| formula | symmetry | system | method | result | expt. |
|---|---|---|---|---|---|
| Co4 Ta1 W1 | P-3m1 | - | DFT-PBE | average volume per atom 12.3 A^3/atom | - |
| As1 Sb1 Sr3 | Pm-3m | at 0.5 GPa | DFT-HSE06 | calculated smallest direct gap 0.828 eV | - |
| Bi1 Ga1 In2 O6 | R3 | - | PET-MAD-S 1.6 (machine-learned potential) | average volume per atom 12.5 A^3/atom | - |
| tetragonal HfO2 | - | +1% biaxial strain in the (110) plane | DFT-PBEsol | average volume per atom 11.0 A^3/atom | unstrained HfO2 (P21/c): volume = 11.53 Å³/atom (diffraction) |
| Li2ScInO4 | I-4m2 | - | DFT-PBEsol | unit cell dimension a 4.244 Å; c 9.300 Å; ρ_calc 4.712 g/cc; avg. NN distance r_NN 2.123 Å | - |
| ordered Mg0.6Zn0.4O | R-3m | at 8 GPa | rigid-ion Morse (force field) | average volume per atom 9.0 A^3/atom | - |
| Cl2 Pb1 | - | nanosheet, -0.5% uniaxial strain along a shortest lattice vector | DFT-PBEsol | avg. NN distance r_NN 2.892 Å; distance between the outermost atomic planes 3.011 Å; min. Cl–1NN distance 2.892 Å; distance from Cl to its farthest first-shell neighbor 2.900 Å; in-plane transverse strain 0.165 % | - |
| Heusler MnRh2Sn | - | - | DFT-PBEsol | net magnetic moment μ 1.17 μB per atom | saturation moment per atom = 0.775 μB (L21, spontaneous magnetisation at 4.2 or 5 K) |
| Nb1 O6 Pb2 Zr1 | P4/mmm | - | SevenNet-l3i5 (machine-learned potential) | lowest zone-center optical phonon frequency (negative if imaginary) -116.0 cm-1 | - |
| Ga2S2Se | P-3m1 | at 1 GPa | DFT-PBE | DOS near E_F (about ±0.2 eV) 0.444 states/eV per atom | - |
| Bi1 S3 Sb1 | Immm | at 6 GPa | r²SCAN+D3(BJ) | unit cell dimension a 4.315 Å; unit-cell edge length b 5.075 Å; c 20.19 Å; ρ_calc 6.412 g/cc; avg. NN distance r_NN 2.617 Å; min. S–1NN distance 2.537 Å | - |
| Ag4 Cr3 Fe1 O8 | R-3m | - | DFT-r2SCAN | net magnetic moment μ 0.25 μB per atom | - |
| F1 Nb1 P1 | P-6m2 | - | optB88-vdW | average volume per atom 16.0 A^3/atom | - |
| C1 Zr3 | R-3c | - | DFT-r2SCAN | average volume per atom 19.1 A^3/atom | - |
| As1 B4 N2 P1 | P1 | - | GFN1-xTB (tight binding) | average volume per atom 10.2 A^3/atom | - |
| ordered GaTe0.25Se0.75 | P3m1 | -0.5% uniaxial strain along [0001] | GW (G0W0 from PBE) | calculated smallest direct gap 1.099 eV | - |